With evGW@r²SCAN, we obtain for delafossite GaCuO₂ [R3̄m, No. 166] a calculated width of the largest electronic gap close to EF of 2.754 eV and a calculated E_LUMO − E_HOMO of 2.754 eV. As measured, it has a band gap of 2.55 eV (powder, optical absorption).
With r2SCAN, we obtain for AuTi₃C [Pm3̄m, No. 221] a unit-cell parameter a of 4.163 Å.
With r2SCAN, we obtain for the CoFe₅Mn₂ (100) surface [I4mm, No. 107] (7.9 Å film) (remark: doubtful) a work function Φ of 4.42 eV.
Calculations on a neutral O vacancy (3-fold site) in SrCO₃ [Imm2, No. 44] (30-atom cell, from the pure elements) with SevenNet-l3i5 (machine-learned potential) yield a formation energy of 4.41 eV.
Calculations on a neutral Mo vacancy (14-fold site) in Mo₃Ta₂ [I4/mmm, No. 139] (25-atom cell) with r2SCAN (remark: doubtful: the result may have an error that comes from the set-up or the analysis) yield a mean outward relaxation of the nearest neighbours around the defect of -0.021 Å.
With LDA, we obtain for a neutral O vacancy (next to 3 Si) in GeSiO4 [Pmmm] (48-atom cell, from the pure elements) (remark: doubtful: it includes the strain energy of another functional's geometry) a formation energy of 7.04 eV.
Calculations on the Al₂SiTe (110) surface [I4̄2d, No. 122] (14.7 Å film) with r²SCAN+SOC yield a calculated Eg (direct) of 0.987 eV.
Calculations on a neutral H interstitial in Sn2GeS2Se4 [P3m1] (36-atom cell, from the pure elements) with r²SCAN+rVV10 (remark: doubtful: it includes the strain energy of another functional's geometry) yield a formation energy of -0.09 eV.